First-principles data

With PBE, we obtain for In2Li3 (space group R-3m, no. 166) a cell volume per atom of 19.2 Å³/atom. In experiments on it, the volume is 19.18 Å³/atom (diffraction).
With LDA, we obtain for MoW2S9 (space group Cmmm) a DOS within ~0.4 eV of EF of 0.595 states/eV per atom.
Calculations on Sn3SSe2 (space group Immm, no. 71) with PET-OMAD-S (machine-learned potential) yield a cell volume per atom of 25.4 Å³/atom.
Calculations on wurtzite ZnSe with PBE+D3(BJ) yield a cell volume per atom of 22.6 Å³/atom. Experiment gives ZnSe (P63mc) a volume of 22.39 Å³/atom (diffraction).
With PBEsol, we obtain for SbFeO3 (space group R3c, no. 161) (shear strain of +0.75% between the [11-20] and [0001] directions) a magnetization M of 0.00 μB/atom.
With rev-vdW-DF2, we obtain for GeGa2Te4 (space group R-3m, no. 166) a cell volume per atom of 27.2 Å³/atom.
Calculations on AlIn6P3Sb4 (space group R3m, no. 160) (P = 1.5 GPa) with PBEsol yield a volume change of -2.670 %.
Calculations on Ti4ZrHfN6 (space group P3m1, no. 156) with RPBE (remark: doubtful: it includes the strain energy of another functional's geometry) yield a formation energy per atom of -1.73 eV per atom.
With LDA, we obtain for MnBaGe (space group P4/nmm, no. 129) ((001) biaxial strain, ε = -2.4%) a DOS within ~0.2 eV of EF of 0.708 states/eV per atom and a highest spin moment of any atom of 3.010 μB. Experiment gives unstrained MnBaGe (P4/nmm) an ordered moment of 3.7 μB (powder, for Mn, neutron diffraction).
Calculations on Cs2AgSbBr6 double perovskite (space group Fm-3m) with LAK yield a formation energy per atom of -1.41 eV per atom.
Calculations on MoWO6 (space group P2_1, no. 4) (uniaxial strain ε = +3% along [100]) with SevenNet-l3i5 (machine-learned potential) yield a cell volume per atom of 14.7 Å³/atom.
With PBEsol, we obtain for B2 ScRu (space group Pm-3m) a DOS within ~0.2 eV of EF of 0.903 states/eV per atom and a ⟨vF⟩ of 5.296 10⁵ m/s.
Calculations on Sn3SiO8 (space group R-3) (-3% biaxial strain in the (10-10) plane) with HSE06@PBE yield a calculated smallest valence-to-conduction band gap at the same k-point of 3.030 eV.
Calculations on TiNi3GeSi3 (space group Pm) with PBE yield a cell volume per atom of 13.6 Å³/atom.
With optB88-vdW, we obtain for tetragonal BiOBr (space group P4/nmm, no. 129) an orientationally averaged effective hole mass (harmonic average) of 1.153 m₀.
Calculations on GaInO3 (space group R-3, no. 148) ((0001) biaxial strain, ε = +1.6%) with HSE06@PBE yield a calculated band-gap energy of 3.04 eV. As measured, unstrained GaInO3 (β-Ga2O3 type, C2/m) has a band gap of 3.3 eV (approximate).
With PBEsol, we obtain for AuInSn (space group Amm2) (+2% uniaxial strain along [001]) a DOS within ~0.4 eV of EF of 0.374 states/eV per atom, a total energy per atom referenced to zero strain of 1.306 meV per atom and an axial stress under uniaxial loading (tensile positive) of 1.121 GPa.
Calculations on In2GeSiO7 (space group Cm, no. 8) with r²SCAN (remark: without LO-TO splitting) yield a top zone-centre optical mode of 1095 cm-1.
Calculations on TaTiSi2 (space group Pmm2, no. 25) with PBE (remark: doubtful: it includes the strain energy of another functional's geometry) yield a formation energy per atom of -0.39 eV per atom.
Calculations on trigonal Te (space group P3_121, no. 152) with optB88-vdW yield a calculated band-gap energy of 0.19 eV. When Te (P3121) is measured, the band gap is 0.32 eV (300 K, direct).
With PBE, we obtain for W2CoFeO8 (space group P2, no. 3) ((001) biaxial strain, ε = +2%) a cell volume per atom of 11.5 Å³/atom.
With PBE, we obtain for BiAlPd4Y4 (space group P4/m, no. 83) (uniaxial strain ε = -3% along [100]) a c of 3.942 angstrom, a mass density of 7.604 g/cc, a mean nearest-neighbor separation of 2.825 angstrom, a minimum first-shell distance around Y of 2.861 angstrom, a maximum first-shell Y–neighbour separation r_max of 3.459 angstrom and a mean lateral strain ε_lat of 1.093 %.
With PBE, we obtain for SnGe4Si (space group P3m1) a C44 of 35.29 GPa, a Poisson's ratio (Hill) of 0.229, an empirically estimated Vickers hardness of 5.716 GPa, a polycrystalline longitudinal elastic wave velocity vl of 4.799 km s⁻¹, a S-wave velocity of the polycrystalline material of 2.844 km s⁻¹ and a ΘD (elastic) of 317.1 K.
Calculations on GaAuBa2Cl8 (space group P4mm, no. 99) with PBE+D3(BJ) (remark: doubtful) yield a DOS within ~0.4 eV of EF of 0.131 states/eV per atom.